Computed values

| Compound | Symmetry | Case | Method | Result | measured |
|---|---|---|---|---|---|
| Bi2ZnZrO6 | Pc | - | r²SCAN+rVV10 | formation energy from the elements -2.10 eV per atom | - |
| Au3GaO4 | P-1, No. 2 | - | AFQMC on cohesion (against r²SCAN) | AFQMC correction to the cohesive energy -0.07 eV per atom | - |
| Ta7B2 | Pmc21 | - | r2SCAN meta-GGA | magnetic moment per atom 0.00 μB per atom | - |
| BiRh3S6 | P21/c, No. 14 | - | r²SCAN+rVV10 | cell volume per atom 18.2 Å³ per atom | - |
| Mo3PN4 | P3m1, No. 156 | - | r²SCAN+rVV10 | cell volume per atom 10.4 Å³ per atom | - |
| AcCoO3 | R-3c, No. 167 | - | r2SCAN meta-GGA | relative mass taken up as O2 in the first step 4.0 % | - |
| NiCoTe3 | R-3m, No. 166 | - | r²SCAN+rVV10 | cell volume per atom 22.6 Å³ per atom | - |
| Li2Co2(SO4)3 | Pbcn | - | r²SCAN+U | crystallographic density Dx 3.04 g cm⁻³; energy relative to the most stable decomposition products 19 meV per atom | - |
| Ba2Co6Pt3O14 | R-3m, No. 166 | - | r²SCAN+U | theoretical smallest direct gap 0.40 eV | - |
| BaMn2As2 | I4/mmm, No. 139 | - | HSE06 hybrid DFT | theoretical E_gap 1.05 eV | band gap 0.86 eV (single crystal, infrared transmission) |
| Mn5Si3C(10-11) surface | P63/mcm, No. 193 | - | r2SCAN meta-GGA | surface formation energy 1.72 J m⁻² | - |
| Ti3Mn4Al | P4/mmm | double counting: fixed, bands: r2scan, kelvin: 600 | r²SCAN+DMFT at 600 K with a fixed double counting | magnetic-ion PDOS normalized to the total DOS at the poorer DMFT gap edge (0 when the gap is absent or determined by a wide band) 0.00 % | - |
| zinc-blende MnO | - | - | r²SCAN+U | magnetic moment per atom 0.00 μB per atom | - |
| ScBN2 | I-42d, No. 122 | - | r2SCAN meta-GGA | G 123 GPa; elastic modulus 315 GPa | - |
| MoRh2Cu | I4/mmm | compare: mixture | BEEF-vdW | E_f (BEEF-vdW) -0.106 eV per atom; σ(ΔEf) over the BEEF-vdW ensemble 0.031 eV per atom; uncertainty in the energy above the competing-phase mixture 12 meV per atom; ensemble probability of stability against decomposition into its competing phases 0.00 % | - |
| NiTi6N7 | R-3 | - | r2SCAN meta-GGA | largest atomic magnetic moment 1.45 μB; saturation magnetization 0.00 T; magnitude of the spin polarization at the Fermi level 0.00 % | - |